Simulation summary

formula	symmetry	functional	volume [Å³ per atom]	measured
Al5Pd2Sr	#71	DFT (r2SCAN)	19	-
Pt3MnLa2Si4	#115	DFT (r2SCAN)	18	-
Fe3PuB4O12	#5	r2SCAN+U	10	-
Zn2AuPt5	#55	DFT (r2SCAN)	15	-
Y3IrC4	Immm	DFT (r2SCAN)	14	-
Cd2Cs3Br3Cl4	#71	r2SCAN+rVV10	33	-
NbHf2Mg	#123	DFT (r2SCAN)	21	-
PdY5S4	#12	DFT (r2SCAN)	22	-
Pd6CrSb	#123	DFT (r2SCAN)	15	-
Co3Mg2Si	#166	DFT (r2SCAN)	13	-
Gd4BC2Br3	#11	DFT (r2SCAN)	21	volume 21.02 Å³/atom (diffraction)
PtPdSe2	#115	DFT (r2SCAN)	22	-
RuFeLa2Si2	#115	DFT (r2SCAN)	21	-
IrCu2O6	#58	DFT (r2SCAN)	10	-
RhNiAcO6	#149	r2SCAN+U	13	-
ZnPdRhV	#99	DFT (r2SCAN)	14	-
K4O2F6	#2	DFT (r2SCAN)	19	-
BiAu2BaAs	#11	r2SCAN+rVV10	26	-
NiLiBO3	#2	r2SCAN+U	9	-
AlIr2La2	#64	DFT (r2SCAN)	22	-
Zn5Ni4Mn	#123	DFT (r2SCAN)	12	-
NH4YbP2O7	P21/c	DFT (r2SCAN)	11	volume 11.53 Å³/atom (120 K, diffraction)
EuBaPBr	#160	r2SCAN+rVV10	32	-
Ba2SrOs3O12	R-3m	DFT (r2SCAN)	14	-
VAl13	C2/m	DFT (r2SCAN)	16	-
Cu6NdO8Cl	#225	DFT (r2SCAN)	12	-
ScMg2Pd9	P4/mmm	DFT (r2SCAN)	15	-
Au2PrSi2	#139	DFT (r2SCAN)	19	volume 18.87 Å³/atom (diffraction)
Zn5Fe	#65	DFT (r2SCAN)	13	-
ordered Ba3As1.5P0.5	#14	r2SCAN+rVV10	40	-
PaBa2Tl3O6	#12	DFT (r2SCAN)	20	-
AlZnZr3	#63	DFT (r2SCAN)	20	-